Ru5Cu3 (space group Amm2, orthorhombic) by GGA-PBEsol => volume 12.8 Å³/atom
Zn2SnSiAs4 (space group I-42m) by LDA => volume 22.5 Å³/atom
Y3RhAl3Ge2 (space group P-62m, hexagonal) by AM05 => volume 19.2 Å³/atom
Heusler ScPd2Sn by LDA => volume 16.7 Å³/atom [experimental value: volume = 17.19 Å³/atom (diffraction)]
Sr6Bi3IBr2 (space group C2/m, monoclinic), +4.5% biaxial strain parallel to (001) by HSE06 => volume 41.0 Å³/atom
Li2HgBr4 (space group I-42m, tetragonal), at 1 GPa by PET-OMAD-S+D3(BJ) (machine-learned potential) => volume 24.8 Å³/atom
Ga3BNSb3 (space group Amm2, orthorhombic) by r²SCAN => volume 21.2 Å³/atom
WH (space group P63/mmc) by LDA => volume 8.6 Å³/atom
Sc3C2 (space group R-3m, rhombohedral) by HISS => volume 16.9 Å³/atom
Mg3BeO4 (space group Cm) by r²SCAN => volume 10.5 Å³/atom
Pt3Cu2 (space group R-3m, rhombohedral), at 12 GPa by GGA-PBEsol => volume 13.1 Å³/atom
SrCo2Al9 (space group P6/mmm) by MACE-MPA-0 (machine-learned potential) => volume 17.6 Å³/atom
GeSi2 (space group P3m1, trigonal), uniaxial [0001] strain of -2.4% by WC => volume 20.7 Å³/atom
reidite (ZrSiO4) (space group I41/a) by HSE06 => volume 9.8 Å³/atom [experimental value: volume = 9.81 Å³/atom (diffraction)]
Pb2SnBr6 (space group R-3m, rhombohedral), at 2 GPa by r2SCAN+rVV10 => volume 31.8 Å³/atom
CdI2-type silicon(IV) sulfide (space group P-3m1, trigonal), uniaxial [11-20] strain of -0.5% by PBEsol+D3(BJ) => volume 16.9 Å³/atom [experimental value: unstrained SiS2 (I-42d): volume = 21.34 Å³/atom (diffraction)]
manganese aluminum (MnAl) (space group Pm-3m, cubic), +1% biaxial strain parallel to (111) by GGA-PBEsol => volume 12.5 Å³/atom
Au2In2Se3S (space group Pm, monoclinic) by r2SCAN+D3(BJ) => volume 26.3 Å³/atom
B2 NiMn, uniaxial [110] strain of +0.8% by HSE06 => volume 13.0 Å³/atom [experimental value: unstrained NiMn (Pm-3m): volume = 13.23 Å³/atom (diffraction)]
GaBP2 (space group P3m1, trigonal), -3% biaxial strain parallel to (0001) by r²SCAN => volume 15.0 Å³/atom
FeB-type TiSi (space group Pnma), +1.6% biaxial strain in the (100) plane by vdW-DF2 => volume 16.0 Å³/atom
NiPtPb2 (space group P-3m1, trigonal) by LDA => volume 19.6 Å³/atom
Sr2CaWO6 (space group C2/m, monoclinic) by r²SCAN => volume 13.9 Å³/atom [experimental value: Sr2CaWO6 (P21/c): volume = 13.84 Å³/atom (293 K, diffraction)]
2H-tungsten(IV) selenide by rVV10 => volume 21.5 Å³/atom [experimental value: volume = 20.15 Å³/atom (diffraction)]
BaCa4Te5 (space group C2/m, monoclinic), -4.5% biaxial strain parallel to (001) by r²SCAN => volume 32.7 Å³/atom
Nb2AuC (space group R-3m, rhombohedral), +0.5% biaxial strain parallel to (10-10) by LDA => volume 14.5 Å³/atom
TaVNi6 (space group Cmmm, orthorhombic) by HSE06 => volume 11.4 Å³/atom
KZrAsO5 (space group C2/c, monoclinic) by r2SCAN+rVV10 => volume 14.4 Å³/atom
CaLaCuGa (space group F-43m) by GGA-PBEsol => volume 23.5 Å³/atom
Mg3HgO4 (space group P4/nmm, tetragonal) by r²SCAN => volume 11.1 Å³/atom
Mg5S4Te (space group I-4m2), +1.5% biaxial strain in the (001) plane by GGA-PBEsol => volume 24.5 Å³/atom
CdB (space group R-3m, rhombohedral) by r²SCAN => volume 13.6 Å³/atom